| Crystal | Space group | Method | N(E) within ~0.2 eV of EF [states/eV per atom] | Mean Fermi velocity ⟨vF⟩ [10⁵ m/s] | Spin polarization ratio near the Fermi energy [%] | Highest spin magnetic moment among all atomic sites [Bohr magnetons] | Drude ħω_p (rms average over x, y and z) [eV] | Direction-averaged ρλ [10⁻¹⁶ Ω m²] | lab value |
|---|---|---|---|---|---|---|---|---|---|
| cubic MnCo2Ge (manganese cobalt germanide) | Fm-3m, cubic | PBE | 0.327 | 5.080 | 95.88 | 3.058 | 4.513 | 13.22 | ordered moment = 3.25 μB (for Mn, XMCD) |